LDA gives trigonal Ge₃SSe₂ (P-3m1, trigonal) an elastic constant C44 of 76.96 GPa, a Poisson's ratio (Hill average) of 0.195, a longitudinal speed of sound in a polycrystal of 5.079 km/s, a transverse speed of sound in a polycrystal of 3.126 km/s and an elastic Debye temperature of 377.2 K.
SevenNet-l3i5 (machine-learned potential) gives AgCrO2 (C2/m) (-1.5% biaxial strain in the (010) plane) a volume of 12 Å³/atom. Measurements on unstrained AgCrO2 (R-3m) find a volume of 11.90 Å³/atom (diffraction).
PBEsol predicts that 15R-SiC (R3m) (+1.2% biaxial strain in the (0001) plane) (remark: without LO-TO splitting) has a highest zone-center phonon frequency of 910 cm-1. In experiments on unstrained SiC (15R, R3m), the highest zone-centre phonon is 965 cm⁻¹ (Raman).
LDA gives triclinic AgF₆Ge (P-1, triclinic) (remark: doubtful) an elastic Debye temperature of 215.8 K.